First-principles data

compound  space group  system  method  remark  result  observed
aluminum trichloride  C2/m  uniaxially strained by -0.5% along [010]  PBE+D3(BJ)  without LO-TO splitting  highest zone-center phonon 443 cm-1  -
wurtzite InSb  P63mc  +3.6% biaxial strain in the (11-20) plane, other dimensions held  DFT-PBE  without LO-TO splitting  highest zone-center phonon 155 cm-1  unstrained InSb (zincblende, F-43m): highest zone-centre phonon 179.6 cm⁻¹ (300 K, polarized micro-Raman)
CoZn$_{2}$Sb$_{2}$O$_{8}$  C2/c  -  PBE+U  -  magnetic moment 0.23 μB/atom  -
Y2LuScO6  P3m1  +1.5% biaxial strain in the (0001) plane  DFT-PBE  -  volume 13.0 Å³/atom  -
Ag5AuSn2  Pmm2  on the lattice of Ag5CuSn2  DFT-PBEsol  -  density of states within about 0.2 eV of the Fermi level 0.289 states/eV per atom  -
La$_{4}$FeCuO$_{8}$  Cmmm  -0.8% equibiaxial strain in (010)  PET-OMat-S (machine-learned potential)  -  volume 14.6 Å³/atom  -
ScCr$_{4}$P$_{2}$  P4$_{2}$/mnm  -  DFT-PBE  -  formation energy -0.58 eV/atom  -
yttrium monoaluminate  R-3c  +1% equibiaxial strain in (0001)  DFT-PBE  -  energy relative to the unstrained cell 3.007 meV/atom; mean in-plane stress, positive in tension 4.598 GPa  -
titanium(III) nitride  Fm-3m  with the lattice vectors of InN  WC  -  elastic constant C44 115.7 GPa; Poisson's ratio (Hill average) 0.129  unstrained TiN (cubic, Fm-3m): Poisson's ratio 0.19
V$_{6}$RuGe  Pm-3  -  MACE-MPA-0 (machine-learned potential)  -  longitudinal speed of sound in a polycrystal 6.402 km/s; transverse speed of sound in a polycrystal 3.370 km/s; elastic Debye temperature 474.3 K  -
Ta3C2  P63/mmc  -  PET-OMat-S (machine-learned potential)  -  lowest optical phonon at the zone centre (negative if imaginary) -57.98 cm⁻¹  -
Al$_{4}$PAsSb$_{2}$  R3m  -  SevenNet-l3i5 (machine-learned potential)  -  formation energy -0.32 eV/atom  -
Sr$_{2}$H$_{2}$ClBr  P4mm  -  DFT-PBEsol  -  lattice constant a 4.112 Å; lattice constant c 7.076 Å; density 4.060 g/cm³; mean distance to the nearest neighbour 2.678 Å; shortest distance from H to its first shell of neighbours 2.459 Å; longest distance from H to its first shell of neighbours 2.484 Å  -
TiMo$_{2}$ReTe$_{8}$  Pmm2  -  DFT-r2SCAN  -  density of states within about 0.4 eV of the Fermi level 0.255 states/eV per atom  -
Sn$_{2}$Pb$_{2}$Se$_{3}$Te  P4/mmm  -  PET-OMAD-S (machine-learned potential)  -  formation energy -0.41 eV/atom  -
CsCl  Pm-3m  -1.5% biaxial strain in the (110) plane  DFT (LDA)  without LO-TO splitting  highest zone-center phonon 128 cm-1  CsCl (Pm-3m): highest zone-centre phonon 101 cm⁻¹ (film, far-infrared transmission)